WMo<sub>3</sub>O<sub>12</sub> (space group No. 6), under biaxial strain of +1.5% in the (001) plane
functional: HSE06@PBE
computed direct band gap: 4.119 eV

BaCaZr<sub>2</sub>O<sub>6</sub> (space group No. 38)
functional: GGA-PBEsol
atomic volume: 14.2 Å³ per atom

GeBi<sub>3</sub>SbS<sub>7</sub> (space group No. 156)
functional: r2SCAN meta-GGA
computed direct band gap: 0.760 eV

NiAl (space group R-3m)
functional: GGA-PBEsol
remark: doubtful: it includes the strain energy of another functional's geometry
total energy with respect to the P213 structure: 230.5 meV per atom

BaSnP<sub>2</sub>O<sub>8</sub> (space group No. 164)
functional: GGA-PBE
effective mass of electrons: 0.59 m0

PtPdGeSi (space group P21/m)
functional: GGA-PBE
cell parameter a: 5.743 Å
b lattice parameter: 3.613 Å
unit-cell edge length c: 6.173 Å
density: 10.43 g/cc
nearest-neighbor distance averaged over all atoms: 2.468 Å
β (conventional cell): 90.34 deg

GeO<sub>2</sub> (space group No. 119)
functional: MACE-MPA-0 (machine-learned potential)
atomic volume: 17.9 Å³ per atom
observed: GeO2 (P42/mnm): volume = 9.20 Å³/atom (diffraction)

Hg<sub>4</sub>S<sub>3</sub>Se (space group No. 156)
functional: GGA-PBE
atomic volume: 28.0 Å³ per atom

Rb<sub>2</sub>Cr<sub>4</sub>O<sub>9</sub> (space group No. 84)
functional: PBE+U
maximum site-projected spin moment: 2.120 μB

orthorhombic Cd3SSeTe (space group Imm2), using the Hg3SSeTe cell parameters
functional: optB88-vdW
effective mass of electrons: 0.06 m0

WMoSe2Te2 (space group P3m1), +1.5% uniaxial strain along [11-20]
functional: rev-vdW-DF2
average transverse strain: -0.294 %

SbGa<sub>5</sub>As<sub>6</sub> (space group No. 157)
functional: PET-MAD-S 1.6 (machine-learned potential)
wavenumber of the lowest-lying optical phonon at the Brillouin zone centre (negative if imaginary): 46.60 cm^-1

Ga<sub>3</sub>Sc<sub>2</sub>InN<sub>6</sub> (space group No. 156)
functional: GGA-PBE
hole conductivity effective mass (directional harmonic mean): 0.616 m0

SnSi<sub>2</sub>C<sub>3</sub> (space group No. 8), under biaxial strain of +1.5% in the (001) plane
functional: GGA-PBE
cell parameter a: 17.24 Å
b lattice parameter: 3.309 Å
unit-cell edge length c: 5.664 Å
density: 4.609 g/cc
nearest-neighbor distance averaged over all atoms: 1.945 Å
shortest Sn–neighbor distance in the first coordination shell: 2.109 Å

InAlP<sub>2</sub> (space group No. 115), +0.8% uniaxial strain parallel to [001]
functional: GGA-PBEsol
total (electronic + ionic) dielectric constant: 12.1

Si<sub>2</sub>CGe (space group No. 156), under biaxial strain of +3% in the (0001) plane, other dimensions fixed
functional: GFN1-xTB (tight binding)
mean density of states in a window of roughly ±0.2 eV centred on E<sub>F</sub>: 0.167 states/eV per atom
average v<sub>F</sub>: 2.612 10⁵ m/s
energy difference ΔE with respect to the unstrained lattice: 19.85 meV per atom
mean in-plane stress (negative in compression): 5.453 GPa